Compound, Space group, Method, Average volume per atom [A^3/atom], experiment
trigonal RbAl(SeO₄)₂, "P-3m1, no. 164", r2SCAN+rVV10, 15.4, -
orthorhombic YNiIr₂Si₂, "Imma, no. 74", r2SCAN meta-GGA, 15.1, -
Sb4P3S, Pm, r2SCAN+rVV10, 23.3, -
trigonal Li₂ZrF₆, "P-31m, no. 162", rev-vdW-DF2, 11.2, volume 11.09 Å³/atom (diffraction)
monoclinic RaTi₂O₅, "C2, no. 5", r2SCAN meta-GGA, 13.1, -
monoclinic ordered SnSe₀.₅S₀.₅, "P2₁/m, no. 11", r2SCAN+rVV10, 25.9, -
tetragonal K₂HgSnSe₄, "I-42m, no. 121", HSE06 hybrid DFT, 29.6, volume 28.27 Å³/atom (diffraction)
rhombohedral Bi₆MgO₁₂, "R-3, no. 148", r2SCAN meta-GGA, 14.7, -
Cu2Ga2SeS3, C2, HSE06 hybrid DFT, 19.7, -
tetragonal ScNiRhSi₃, "I4/mmm, no. 139", r2SCAN meta-GGA, 14.8, -
Ba2NdSbO6, R-3, r2SCAN meta-GGA, 15.8, Ba2NdSbO6 (Fm-3m): volume 15.59 Å³/atom (diffraction)
YBi3O6, R-3, r2SCAN meta-GGA, 17.3, -
Mg2HgCdSe4, I-4, r2SCAN+rVV10, 27.3, -
tetragonal Ra₂CuScO₄, "P4/mmm, no. 123", r2SCAN meta-GGA, 17.6, -
trigonal BaMg₂Bi₂, "P-3m1, no. 164", r2SCAN+rVV10, 33.8, volume 33.63 Å³/atom (diffraction)
monoclinic CaRuSi₂, "P2₁/m, no. 11", r2SCAN meta-GGA, 18.1, -
L10 MnRh, -, r2SCAN meta-GGA, 14.0, volume 13.75 Å³/atom (diffraction)
delta-LiV₂O₅, -, HSE06+D3, 12.1, volume 12.53 Å³/atom (diffraction)
monoclinic ordered CdGeAs₁.₅P₀.₅, "C2, no. 5", r2SCAN+rVV10, 24.2, -
rhombohedral Zr₂CN, "R-3m, no. 166", r2SCAN meta-GGA, 12.6, -
tetragonal Mn₈Co, "I4/mmm, no. 139", r2SCAN+rVV10, 13.9, -
La11Sn10, I4/mmm, r2SCAN meta-GGA, 32.8, -
rhombohedral ordered Hg₀.₅Cd₀.₅Se₀.₅S₀.₅, "R3m, no. 160", r2SCAN+rVV10, 27.0, -
rhombohedral TiV₂C₂, "R-3m, no. 166", r2SCAN meta-GGA, 10.6, -
Ca3Al2Sn2SiO12, I41/acd, HSE06 hybrid DFT, 11.8, -
YbZn2P2, P-3m1, r2SCAN meta-GGA, 18.4, volume 19.02 Å³/atom (diffraction)
1T-WS₂, -, vdW-DF3-opt2, 17.8, WS2 (R3m): volume 17.74 Å³/atom (diffraction)
Hf3InN, Cmcm, r2SCAN meta-GGA, 17.7, -
In3AlN4, Cm, r2SCAN+rVV10, 14.1, -
LuRhO3, Pnma, HSE06 hybrid DFT, 11.0, -
trigonal ZrTa₂C₃, "P-3m1, no. 164", r2SCAN meta-GGA, 11.7, -
Ti2SbP, P63/mmc, r2SCAN meta-GGA, 18.0, -